{"formula": "ordered Si0.75Ge0.25C", "sg": "P-43m", "xc": "r2SCAN meta-GGA", "volume [Å³/atom]": 10.7}
{"formula": "Co2SiGe2", "sg": "P-3m1", "xc": "r2SCAN meta-GGA", "volume [Å³/atom]": 12.8}
{"formula": "Sr2CaSnTe4", "sg": "P2/m", "xc": "GGA-PBEsol", "volume [Å³/atom]": 33.8}
{"formula": "δ-AuSn", "sg": "P63/mmc", "case": "-0.5% uniaxial strain along [11-20]", "xc": "SOGGA", "remark": "doubtful: the k-mesh, or the interpolation on it, may be too coarse", "volume [Å³/atom]": 22.2, "experimental value": "unstrained AuSn (P63/mmc): volume = 22.35 Å³/atom (diffraction)"}